Within PBEsol, YLuAl2O6 (P-3m1) is found to have a ΔEf of -3.30 eV per atom.

D019 trititanium aluminide (under biaxial strain of -1.2% in the (101̄0) plane) was studied in r2SCAN-L, where its V/N equals 16.2 Å³ per atom. Experimentally, unstrained Ti3Al (P63/mmc) has a volume of 16.72 Å³/atom (300 K, diffraction).

Within r²SCAN, Fe5Ni4Si3 (Imm2) (Imm2 order with 67% unlike pairs) is found to have a total magnetic moment per atom of 1.16 μ_B/atom.

Within PBEsol, La₂Pd₄Ga₃Si (#115) (remark: without LO-TO splitting) is found to have a highest optical phonon frequency at Γ of 281 cm-1.

CaPtO₃ (#182) was studied in GW (G₀W₀@r2SCAN), where its calculated minimum direct energy gap equals 4.453 eV.

C₂₆H₈F₄N₄S₂ (#14) (at 1.5 GPa) was studied in HSE06+D3, where its calculated E_gap equals 0.79 eV.

Within PBEsol+DMFT, Hf₂Ir₂CoNiAl₂ (#115) (uniaxially strained by -2% along [100]) is found to have a largest persistent d-electron local moment in the paramagnet of 0.700 μ_B, an instantaneous d-shell moment (maximum over sites) of 1.509 μ_B and a quasiparticle mass enhancement 1/Z of 1.774.

Li2TiF6 (P42/mnm) (+2.4% biaxial strain in the (100) plane) was studied in evGW0@r2SCAN (remark: doubtful: the cell may not be fully relaxed), where its calculated minimum direct energy gap equals 9.582 eV.

ZrCrSe₄ (#10) was studied in LDA (remark: doubtful: it includes the strain energy of another functional's geometry), where its ΔEf equals -0.79 eV per atom.

Within GFN1-xTB (tight binding), InN (indium nitride) (under +3% shear between [112̄0] and [11̄00]) is found to have an E(ε) − E(0) of 1.505 meV atom⁻¹ and a τ of 0.923 GPa.

Within SevenNet-0 (machine-learned potential), NiAl₂B₂ (#127) is found to have a ΔEf of -0.17 eV per atom.

Within MS2, Au₃AsSe₄ (#215) (remark: doubtful: it includes the strain energy of another functional's geometry) is found to have a ΔEf of 0.19 eV per atom.

Pt6InGe (Fmmm) was studied in r²SCAN, where its density of states within about 0.2 eV of the Fermi energy equals 0.564 states/eV per atom.

Within PBEsol, KLiNb₂O₆ (#146) is found to have a V/N of 14.9 Å³ per atom.

Within BEEF-vdW, CrAu₅ (#6) is found to have a total magnetic moment per atom of 0.00 μ_B/atom.

Li₂PbSnS₂Se₂ (#3) (under biaxial strain of -1.5% in the (001) plane) was studied in r²SCAN, where its E(ε) − E(0) equals 0.957 meV atom⁻¹ and its mean biaxial stress (tension positive) equals -0.277 GPa.